Ti2AlN (P63/mmc) was studied in vdW-DF3-opt2, where its average volume per atom equals 13.0 Å3/atom.
half-Heusler ZrCoSb (F-43m) was studied in revPBE+D3, where its average volume per atom equals 18.0 Å3/atom.
tetragonal rubidium dihydrogen phosphate was studied in r2SCAN+D4, where its average volume per atom equals 12.8 Å3/atom. In the lab, RbH2PO4 (Fdd2) shows a volume of 13.04 Å³/atom (diffraction).
Within PBE0, titanite-type CaSi2O5 (C2/c, #15) is found to have an average volume per atom of 10.0 Å3/atom. As measured, it has a volume of 10.00 Å³/atom (diffraction).
Within DFT-PBE, Ce7Ni3 (P63mc, #186) is found to have an average volume per atom of 23.7 Å3/atom.
Within revPBE+D3, pyrite-type manganese ditelluride (Pa-3, #205) (remark: D3 may have made this false) is found to have an average volume per atom of 22.3 Å3/atom. In the lab, MnTe2 (Pa-3) shows a volume of 27.89 Å³/atom (diffraction).
sodium hexatitanate (C2/m, #12) was studied in PBE+D3, where its average volume per atom equals 12.2 Å3/atom. Experiment gives Na2Ti6O13 (C2/m) a volume of 12.20 Å³/atom (diffraction).
Within r2SCAN+D4, silver antimonate (Fd-3m, #227) is found to have an average volume per atom of 13.5 Å3/atom. When it is measured, the volume is 13.44 Å³/atom (298 K, diffraction).
Within r2SCAN+D3, dichromium nitride (P-31m, #162) is found to have an average volume per atom of 10.1 Å3/atom. Experimentally, it has a volume of 9.97 Å³/atom (diffraction).
La2ZrS5 (Pnma, #62) was studied in revPBE+D3, where its average volume per atom equals 20.9 Å3/atom. As measured, La2ZrS5 (Pnma) has a volume of 21.71 Å³/atom (100 K, diffraction).
Within r2SCAN+D3, argyrodite-type Ag7AsS6 is found to have an average volume per atom of 20.1 Å3/atom. Experimentally, it has a volume of 20.52 Å³/atom (diffraction).
o-Fe7C3 (Pnma, #62) was studied in r2SCAN+D3, where its average volume per atom equals 9.0 Å3/atom. In the lab, it shows a volume of 9.31 Å³/atom (diffraction).
A15 Nb3Al (Pm-3n) was studied in DFT (r2SCAN), where its average volume per atom equals 17.4 Å3/atom.
Ba2SmInTe5 (Cmc21) was studied in DFT (r2SCAN), where its average volume per atom equals 37.6 Å3/atom. In experiments on it, the volume is 35.76 Å³/atom (153 K, diffraction).
Within BEEF-vdW, pyrite-type manganese diselenide is found to have an average volume per atom of 22.6 Å3/atom. When it is measured, the volume is 22.02 Å³/atom (diffraction).
Within DFT-PBEsol, CsErZnTe3 (Cmcm, #63) is found to have an average volume per atom of 34.6 Å3/atom. Experiment gives it a volume of 35.01 Å³/atom (153 K, diffraction).
α-thorium dicarbide (C2/c, #15) was studied in PBE0, where its average volume per atom equals 15.5 Å3/atom. Experiment gives it a volume of 14.69 Å³/atom (diffraction).
antimony arsenide (R3m, #160) was studied in hybrid DFT (HSE06), where its average volume per atom equals 26.2 Å3/atom. As measured, SbAs (R-3m) has a volume of 25.35 Å³/atom (diffraction).
natisite-type Li2TiGeO5 was studied in RPBE, where its average volume per atom equals 11.6 Å3/atom.
LiCu3TiS4 (P-43m, #215) was studied in DFT (r2SCAN), where its average volume per atom equals 18.2 Å3/atom.
EuPd2Si2 (I4/mmm, #139) was studied in DFT (r2SCAN), where its average volume per atom equals 17.8 Å3/atom.
helvine (Be3Mn4Si3O12S) was studied in r2SCAN+rVV10, where its average volume per atom equals 12.2 Å3/atom. Experiment gives it a volume of 12.14 Å³/atom (diffraction).
diaspore (aluminum oxyhydroxide) was studied in BEEF-vdW, where its average volume per atom equals 7.7 Å3/atom. In the lab, AlO(OH) (Pnma) shows a volume of 7.38 Å³/atom (diffraction).
Within MS2, CaNb2O6 (Pbcn) is found to have an average volume per atom of 12.6 Å3/atom. When it is measured, the volume is 12.41 Å³/atom (diffraction).